Ti5Co11 (P4mm); PET-OMat-S (machine-learned potential); V/N: 12 A^3/atom
Cs2AgBiI6 (cesium silver bismuth iodide) (P4/mmm, No. 123); PET-OMAD-S (machine-learned potential); V/N: 44 A^3/atom
TiTaGeSi3 (C222); PET-OMat-S (machine-learned potential); V/N: 15 A^3/atom
chalcopyrite lithium indium telluride; PET-MAD-S 1.6 (machine-learned potential); V/N: 33 A^3/atom
alpha-magnesium sulfate; SevenNet-0 (machine-learned potential); V/N: 12 A^3/atom [lab value: volume 10.96 Å³/atom (4 K, diffraction)]
Mn2 Ni3 Pt3 (P4mm, No. 99); PET-OMat-S (machine-learned potential); V/N: 13 A^3/atom
Mo5 Ru3 (C2/m, No. 12); PET-MAD-S 1.6 (machine-learned potential); V/N: 15 A^3/atom
RuO2 (ruthenium dioxide) (P42/mnm, No. 136); PBEsol; V/N: 10 A^3/atom [lab value: volume 10.46 Å³/atom (diffraction)]
monoclinic hafnium oxide, +2.4% biaxial strain in the (001) plane; PBEsol; V/N: 12 A^3/atom [lab value: unstrained HfO2 (P21/c): volume 11.53 Å³/atom (diffraction)]
As1 Ga4 Sb3 (Cm, No. 8); PET-OMat-S (machine-learned potential); V/N: 28 A^3/atom
Hf1 O8 Zr3 (P4/mmm, No. 123), at 6 GPa; r2SCAN+SOC; V/N: 11 A^3/atom
akimotoite (MgSiO3) (R-3); MACE-MPA-0 (machine-learned potential); V/N: 9 A^3/atom [lab value: volume 8.75 Å³/atom (diffraction)]